HSE06@PBE gives MgCd2S3 in P63mc (at 1.5 GPa) a computed band gap of 2.64 eV.

PBE gives GaAl₂N₃ in Cm (50% unlike-species pairs, Cm ordering) a computed band gap of 3.18 eV. Measurements on GaAl2N3 (alloy, P63mc) find a band gap of 4.87 eV (film, optical transmittance and reflectance).